DFT results

In<sub>3</sub>AlPAs<sub>3</sub> in R3m, +1.5% uniaxial strain along [1-100]
functional: DFT (PBEsol)
frequency of the lowest Γ-point optical mode (negative values denote imaginary frequencies): 35.79 cm^-1

MnPt2Ga in Fm-3m
functional: hybrid DFT (HSE06)
frequency of the lowest Γ-point optical mode (negative values denote imaginary frequencies): 80.81 cm^-1

InSb<sub>3</sub>STe<sub>5</sub> in Pm
functional: r2SCAN+D3(BJ)
frequency of the lowest Γ-point optical mode (negative values denote imaginary frequencies): 33.42 cm^-1

ordered Al<sub>2</sub>Se<sub>1.5</sub>S<sub>1.5</sub> in Cm, -1% uniaxial strain along [001]
functional: PET-OMAD-S+D3(BJ) (machine-learned potential)
frequency of the lowest Γ-point optical mode (negative values denote imaginary frequencies): 37.85 cm^-1

BaAu2SiTe3Se in P1, +1.6% uniaxial strain along [100], other dimensions held
functional: DFT (r2SCAN)
frequency of the lowest Γ-point optical mode (negative values denote imaginary frequencies): 18.88 cm^-1

SbAl<sub>3</sub>P<sub>4</sub> in P3m1
functional: DFT (r2SCAN)
frequency of the lowest Γ-point optical mode (negative values denote imaginary frequencies): -36.07 cm^-1

Cu<sub>2</sub>IrMg intermetallic in P4/mmm
functional: hybrid DFT (HSE06)
frequency of the lowest Γ-point optical mode (negative values denote imaginary frequencies): 159.3 cm^-1

Ag2CdGeSe2S2 in P1
functional: MACE-MPA-0 (machine-learned potential)
frequency of the lowest Γ-point optical mode (negative values denote imaginary frequencies): 27.59 cm^-1

magnesium molybdenum oxide (MgMo<sub>2</sub>O<sub>4</sub>) in Fd-3m
functional: PET-OMAD-S (machine-learned potential)
frequency of the lowest Γ-point optical mode (negative values denote imaginary frequencies): -385.6 cm^-1

lithium indium gallium telluride (Li<sub>2</sub>InGaTe<sub>4</sub>) in I-4
functional: PET-OMat-S (machine-learned potential)
frequency of the lowest Γ-point optical mode (negative values denote imaginary frequencies): 44.73 cm^-1

MgGaAlSeS<sub>2</sub>Te in P1
functional: DFT (r2SCAN)
frequency of the lowest Γ-point optical mode (negative values denote imaginary frequencies): 74.96 cm^-1
mean electronic dielectric constant ε<sub>∞</sub>: 5.368
n<sub>avg</sub> (long-wavelength limit, mean over directions): 2.317

CaMnSi<sub>2</sub>O<sub>6</sub> in R-3
functional: rigid-ion Morse (force field)
frequency of the lowest Γ-point optical mode (negative values denote imaginary frequencies): 91.92 cm^-1

argutite (GeO<sub>2</sub>), -1% uniaxial strain along [110]
functional: r2SCAN+D3(BJ)
frequency of the lowest Γ-point optical mode (negative values denote imaginary frequencies): 162.1 cm^-1
mean electronic dielectric constant ε<sub>∞</sub>: 3.970
n<sub>avg</sub> (long-wavelength limit, mean over directions): 1.992
experimental value: unstrained GeO2 (P42/mnm): electronic permittivity 4.4 (along c); unstrained GeO2 (tetragonal, rutile, P42/mnm): refractive index 2.05

D019 WCo<sub>3</sub> in P6<sub>3</sub>/mmc, -3% uniaxial strain along [0001]
functional: EAM (force field)
frequency of the lowest Γ-point optical mode (negative values denote imaginary frequencies): -95.82 cm^-1

B20 RuGe in P2<sub>1</sub>3, +0.5% uniaxial strain along [110]
functional: DFT (PBEsol)
frequency of the lowest Γ-point optical mode (negative values denote imaginary frequencies): 117.1 cm^-1

Zr4AuGaN2 in P-6m2
functional: MACE-MPA-0 (machine-learned potential)
frequency of the lowest Γ-point optical mode (negative values denote imaginary frequencies): 62.21 cm^-1

Na<sub>6</sub>Al<sub>2</sub>As<sub>3</sub>P in Cm
functional: DFT (r2SCAN)
frequency of the lowest Γ-point optical mode (negative values denote imaginary frequencies): 59.35 cm^-1
mean electronic dielectric constant ε<sub>∞</sub>: 6.233
n<sub>avg</sub> (long-wavelength limit, mean over directions): 2.497

ordered Na<sub>1.5</sub>Li<sub>0.5</sub>Te in P-4m2
functional: DFT (PBEsol)
frequency of the lowest Γ-point optical mode (negative values denote imaginary frequencies): 60.62 cm^-1
mean electronic dielectric constant ε<sub>∞</sub>: 4.528
n<sub>avg</sub> (long-wavelength limit, mean over directions): 2.128
optical birefringence (extraordinary minus ordinary): -0.002

CoAu3 in R-3m
functional: DFT (r2SCAN)
frequency of the lowest Γ-point optical mode (negative values denote imaginary frequencies): 30.17 cm^-1

double perovskite Ba<sub>2</sub>ScSbO<sub>6</sub>
functional: DFT (PBEsol)
frequency of the lowest Γ-point optical mode (negative values denote imaginary frequencies): 102.1 cm^-1
mean electronic dielectric constant ε<sub>∞</sub>: 4.610
n<sub>avg</sub> (long-wavelength limit, mean over directions): 2.147
optical birefringence (extraordinary minus ordinary): 0.000

1T-HfSe2 in P-3m1, +4.5% shear strain between [1-100] and [0001]
functional: DFT-LDA
frequency of the lowest Γ-point optical mode (negative values denote imaginary frequencies): 97.51 cm^-1

lanthanum palladium silicide (LaPdSi) in P-6m2, +2.4% uniaxial strain along [1-100]
functional: hybrid DFT (HSE06)
frequency of the lowest Γ-point optical mode (negative values denote imaginary frequencies): 101.1 cm^-1

ordered SnS<sub>1.5</sub>Te<sub>0.5</sub> in P-3m1, +1% biaxial strain in the (0001) plane, other dimensions held
functional: r2SCAN+D3(BJ)
frequency of the lowest Γ-point optical mode (negative values denote imaginary frequencies): 63.91 cm^-1

TiSn<sub>3</sub>S<sub>3</sub>Se<sub>5</sub> in P3m1, -0.8% uniaxial strain along [1-100]
functional: r2SCAN+D3(BJ)
remark: doubtful
frequency of the lowest Γ-point optical mode (negative values denote imaginary frequencies): 15.42 cm^-1

MnFeNiGa intermetallic in F-43m
functional: DFT (PBEsol)
frequency of the lowest Γ-point optical mode (negative values denote imaginary frequencies): 212.6 cm^-1

In<sub>3</sub>Al<sub>2</sub>P<sub>2</sub>As<sub>3</sub> in R3m, +1% biaxial strain in the (0001) plane, other dimensions held
functional: PET-OMat-S+D3(BJ) (machine-learned potential)
frequency of the lowest Γ-point optical mode (negative values denote imaginary frequencies): 35.71 cm^-1

HfZr2Ni in P4/mmm
functional: DFT (r2SCAN)
frequency of the lowest Γ-point optical mode (negative values denote imaginary frequencies): 100.6 cm^-1

Hg<sub>2</sub>Zn<sub>3</sub>S<sub>3</sub>Te<sub>2</sub> in R3m
functional: DFT (PBEsol)
frequency of the lowest Γ-point optical mode (negative values denote imaginary frequencies): 15.96 cm^-1

PtTe2 in P-3m1
functional: DFT (r2SCAN)
frequency of the lowest Γ-point optical mode (negative values denote imaginary frequencies): 110.9 cm^-1

Ga2AlAsSb2 in P3m1, on the lattice of Ga2AlPSb2
functional: DFT (PBEsol)
frequency of the lowest Γ-point optical mode (negative values denote imaginary frequencies): 40.06 cm^-1

Fe<sub>2</sub>Co intermetallic in P-3m1, +1.5% biaxial strain in the (0001) plane
functional: EAM (force field)
frequency of the lowest Γ-point optical mode (negative values denote imaginary frequencies): 137.6 cm^-1

lanthanum cadmium aluminum germanide (La<sub>3</sub>CdAl<sub>3</sub>Ge<sub>2</sub>) in P-62m
functional: DFT (PBEsol)
frequency of the lowest Γ-point optical mode (negative values denote imaginary frequencies): 61.34 cm^-1